Simulation summary

## Sr₃W₂O₉ (C2/c, #15), (001) surface
r²SCAN results
surface energy: 0.63 J m⁻²

## NaMnAs (P4/nmm, #129)
r²SCAN results
compression modulus: 40 GPa

## BaMo4N6 (Pmm2)
r²SCAN results
specific surface energy of the easiest face in its most favourable termination: 0.93 J m⁻²

## Li₄HfZrO₆ (C2, #5), neutral O vacancy (V_O)
HSE06 results
change in total cell magnetization due to one vacancy: 0.00 Bohr magnetons

## Y₃IrC (Pnma, #62), He interstitial (Heᵢ)
r²SCAN results
change in total magnetic moment of the cell on adding one He atom: 0.00 Bohr magnetons

## Ni2GeSi (Pmn21), (111) surface, no spin
r²SCAN results
surface energy: 1.63 J m⁻²

## PtAlSi (F4̄3m, #216)
PBEsol results
E_f: -0.76 eV/atom

## LiGaSi₂O₆ (P2₁/c, #14)
r²SCAN results
compression modulus: 106 GPa

## La₂₅Ti (P6₃/m, #176)
r²SCAN results
largest atomic magnetic moment: 2.15 Bohr magnetons
J_s: 0.00 T
absolute spin polarisation at the Fermi level: 0.00 %
E(lowest non-FM order) − E(FM): -265 meV per magnetic atom

## CaYGaGeO6 (I41/a)
r2SCAN+rVV10 results
compression modulus: 142 GPa

## Zr7NbNi4Pd4Sn8 (Imm2)
r²SCAN results
density ρ: 8.07 g/cm3
energy relative to competing phases: 24 meV atom⁻¹
cohesion energy: 5.20 eV/atom
electronic DOS g(E_F): 0.20 per eV per atom

## TaZn₂Ga (P4/mmm, #123)
r²SCAN results
density ρ: 10.67 g/cm3
energy relative to competing phases: -4 meV atom⁻¹
cohesion energy: 3.62 eV/atom
electronic DOS g(E_F): 0.18 per eV per atom

## rock-salt lithium bromide
r2SCAN+rVV10 results
magnetic moment per atom: 0.00 μB/atom

## Ga₈Ti₈O₂₇S (P1, #1), gap: HSE06, wavelength: 589, thickness: 500
r2SCAN with independent particles and HSE06's gap, where absorption reaches 1 per μm results
remark: by direct transitions alone, 0.05 eV above the indirect gap
photon energy at which the absorption coefficient reaches 1 μm⁻¹: 3.96 eV

## TaW₄ (R3̄m, #166)
r²SCAN results
compression modulus: 297 GPa

## Sc₅Ni₃ (P6₃/mcm, #193)
r²SCAN results
magnetic moment per atom: 0.00 μB/atom

## Hf₃SiB₅ (P3̄m1, #164)
a learned potential, on a structure that the potential relaxed and DFT didn't results
V_MLIP (MLIP-relaxed geometry, not DFT-relaxed): 11.12 Å³/atom
MLIP formation energy (MLIP-relaxed structure, no DFT relaxation): -0.895 eV/atom
MLIP energy above competing phases (MLIP-relaxed structure, no DFT relaxation): 98 meV atom⁻¹

## B2 YZn (Pm3̄m, #221)
r²SCAN results
atomic volume: 22.7 Å³/atom
observed: volume 22.90 Å³/atom (diffraction)

## HfNiSi (Pnma, #62), (112) surface, no spin
r²SCAN results
work function Φ: 4.29 eV

## Sc₇Ga(AsO₄)₈ (C2/m, #12), (201) surface
r²SCAN results
surface energy: 0.80 J m⁻²

## Zr₂MoC₃ (P6₃/mmc, #194)
r²SCAN results
density ρ: 7.28 g/cm3
energy relative to competing phases: 1 meV atom⁻¹
cohesion energy: 7.36 eV/atom
electronic DOS g(E_F): 0.02 per eV per atom

## Pd₆Ge₂Bi (P6̄2m, #189)
r2SCAN+rVV10 results
magnetic moment per atom: 0.00 μB/atom

## Ag₁₆Cd₈Ge₇RuS₃₂ (P1, #1)
r2SCANh results
theoretical band gap: 1.25 eV

## LaRhPO (P4/nmm, #129)
r²SCAN results
density ρ: 6.87 g/cm3
energy relative to competing phases: -81 meV atom⁻¹
cohesion energy: 6.16 eV/atom
electronic DOS g(E_F): 0.31 per eV per atom